DFT results

We ran r2SCAN on a (110)-oriented TiO$_2$ surface in Pbcn and found that its ionization potential is 7.68 eV. Experimentally, TiO2 (P42/mnm) has an ionisation energy of 7.67 eV (single crystal, (110) face, UPS work function plus XPS valence-band edge).
We ran HSE06 on SnZn$_2$ON$_2$ in I$\bar{4}$m2 (temperature: 300, grain: 20) and found that its lattice thermal conductivity along c at 300 K by the Boltzmann equation in HSE06 is 39.87 W/(m K).
When a (122)-oriented PbCsF$_3$ surface in Amm2 is calculated with r²SCAN+rVV10, the surface energy is 0.22 J/m2.
When a (101)-oriented BiPt$_2$S surface in P4/nmm is calculated with r2SCAN, the surface energy is 0.24 J/m2.
We ran r2SCAN on Rb4Re2O9 in C2 and found that its shear modulus is 14 GPa and its Young's modulus is 35 GPa.
We ran AMSET without the carriers' screening of phonons (r²SCAN's bands fitted to HSE06's, with spin-orbit coupling) on Cu$_2$BaO$_4$ in I4$_1$/a (temperature: 900, bands: hse06, carriers: electrons, doping: 19) and found that its Seebeck coefficient with 10¹⁹ electrons per cm³ at 900 K by AMSET is -724 μV/K, its peak power factor with electrons at 900 K by AMSET is 5.5 μW/(cm K²), its peak power factor with electrons at 900 K by AMSET along the best axis is 6.6 μW/(cm K²), its ratio of the best axis's peak power factor with electrons at 900 K by AMSET to the worst axis's at that doping is 1.3 and its peak figure of merit with electrons at 900 K for an assumed lattice is 0.47.
When VTaLaSrO$_6$ in Pc is calculated with r²SCAN+U, the bulk modulus is 155 GPa.
When Al$_2$Cu$_3$Sc in P6$_3$/mmc is calculated with r2SCAN, the density is 5.53 g/cm³, the energy above competing phases is 36 meV/atom, the cohesive energy is 4.18 eV/atom and the states at Fermi level is 0.26 per eV per atom.